Crystal; Symmetry; System; Theory; Remark; Result; expt.
Cd₃PSb; No. 67; -; PBE; -; cell volume per atom 27.6 Å3/atom; -
InGa₃SeS₃; No. 156; under biaxial strain of +1.6% in the (0001) plane, other dimensions fixed; HSE06@PBE; -; calculated bandgap 1.59 eV; -
Pb₂GeSe₃; No. 164; under biaxial strain of +1% in the (101̄0) plane; MACE-MPA-0 (machine-learned potential); -; cell volume per atom 27.8 Å3/atom; -
ordered Sn₀.₂₅Si₀.₇₅O₂; No. 71; -; PBEsol; -; electron effective mass m* 0.33 m_0; -
ordered Mg₀.₅Zn₀.₅O; No. 8; strained +1.5% in shear between [100] and [010]; PET-MAD-S 1.6 (machine-learned potential); -; "energy relative to the unstrained structure 0.424 meV/atom; stress in shear 0.719 GPa"; -
PdSe₂O₅; No. 15; under biaxial strain of -1% in the (010) plane; LDA; -; "energy relative to the unstrained structure 0.691 meV/atom; mean biaxial stress (tension positive) -0.964 GPa"; -
Sn₂Zn₃As₂O₂; No. 139; -; PBEsol; doubtful; N(E) within ~0.2 eV of EF 0.057 states/eV per atom; -
PtP₂SnSe₆; No. 5; +1% uniaxial strain parallel to [001]; rev-vdW-DF2; -; "cell length a 6.638 angstrom; b 11.56 angstrom; c 7.109 angstrom; ρ 5.354 g cm⁻³; mean nearest-neighbor separation 2.306 angstrom; smallest first-neighbour distance of tin 2.858 angstrom"; -
Mg₃F₂Br₄; No. 139; under biaxial strain of +2.4% in the (001) plane, other dimensions fixed; HSE06@PBE; -; calculated minimum vertical band gap 4.423 eV; -
zinc-blende GaP; F-43m; on the lattice of AlP; PBE; -; ε(0) 12.9; unstrained GaP (zincblende, F-43m): static permittivity = 11.1 (298 K)
Ge₂Fe₂O₅; No. 164; -; PBE+U; -; net magnetization 0.91 μB/atom; -
Ge₂Ga₂Te₅; No. 164; under biaxial strain of +1.6% in the (0001) plane; rev-vdW-DF2; doubtful; "N(E) within ~0.2 eV of EF 0.402 states/eV per atom; energy relative to the unstrained structure 3.411 meV/atom"; -
Si2N2O; Cmc21; -3% biaxial strain in the (001) plane; PBE; -; calculated minimum vertical band gap 5.720 eV; -
ordered Hf₀.₅Ti₀.₅O₂; No. 8; under biaxial strain of +2% in the (010) plane; PW91; doubtful; harmonic average of the effective mass of holes over crystal directions 4.427 m_0; -
ordered AlP₀.₂₅As₀.₇₅; No. 160; under biaxial strain of -3% in the (0001) plane; GFN1-xTB (tight binding); -; "energy relative to the unstrained structure 17.89 meV/atom; mean biaxial stress (tension positive) -4.649 GPa"; -
SnTiS₂Se₂; No. 10; -; PBE+D3(BJ); without LO-TO splitting; maximum zone-center phonon frequency (no LO-TO splitting) 330 cm^-1; -
Zr₄Al₂CN; No. 164; under biaxial strain of +2.4% in the (0001) plane; PBEsol; -; cell volume per atom 17.1 Å3/atom; -
wurtzite lithium bromide; -; -4.5% uniaxial strain parallel to [11̄00]; GW (G0W0@PBE); -; calculated minimum vertical band gap 7.322 eV; unstrained LiBr (Fm-3m): band gap = 7.6 eV
A15 trimolybdenum silicide; -; -; LAK; doubtful; N(E) within ~0.2 eV of EF 0.471 states/eV per atom; -
vanadium monoxide (VO); No. 166; -0.5% uniaxial strain parallel to [0001]; PBE+U; -; cell volume per atom 10.5 Å3/atom; unstrained VO (Fm-3m): volume = 8.74 Å³/atom (diffraction)
ordered Ge₀.₅Si₀.₅O₂; No. 65; +0.75% uniaxial strain parallel to [100]; PBEsol; without LO-TO splitting; maximum zone-center phonon frequency (no LO-TO splitting) 865 cm^-1; -
Co4NiSi10; I4/mmm; -; PBE; -; cell volume per atom 12.9 Å3/atom; -
CdZnW₂O₈; No. 3; 10 GPa; PBEsol; -; "cell length a 4.744 angstrom; b 5.687 angstrom; c 4.933 angstrom; ρ 8.403 g cm⁻³; mean nearest-neighbor separation 1.877 angstrom; smallest first-neighbour distance of zinc 2.012 angstrom"; -
Zr₅Al₂C₃; No. 166; under biaxial strain of -4.5% in the (0001) plane; SevenNet-l3i5 (machine-learned potential); -; "energy relative to the unstrained structure 63.53 meV/atom; mean biaxial stress (tension positive) -14.79 GPa"; -